[HSE06] SiGeAs2O (P2_1): theoretical E_gap = 1.3 eV
[PBEsol] FeCo4Ni3 (P3m1), Ga_Co (next to 6 Co, 3 Fe and 3 Ni), Ga doping level: 6.25%: DOS within ~0.4 eV of EF = 1.279 states/eV per atom, degree of spin polarisation around EF = -41.05 %, net spin magnetisation per cell = 37.29 μ_B, max. atomic spin moment ms = 1.758 μ_B
[MACE-MPA-0 (machine-learned potential)] Hf3Nb5N8 (Pmm2), C_N (site 2 of 4), 1 of 16 replaced: substitutional energy = 1.7 eV
[MACE-MPA-0 (machine-learned potential)] polar orthorhombic HfO2 (Pca2_1): volume per atom = 11 Å^3/atom; vs experiment: HfO2 (P21/c): volume 11.53 Å³/atom (diffraction)
[PBEsol] CsHF2, (100) thin film, ~9 Å thick, indexed on the ordered crystal's axes: theoretical Eg (direct) = 6.362 eV
[MACE-MPA-0 (machine-learned potential)] GaAlP2 (R3m), Ni substituting for Al, 1 in 7: substitutional energy = 1.1 eV
[PBEsol] VTiCN (R3m): DOS within ~0.4 eV of EF = 0.422 states/eV per atom
[SevenNet-l3i5 (machine-learned potential)] SrCd2As2 (P-3m1), (0001) surface, 14.7 Å film: specific surface energy = 0.4 J/m2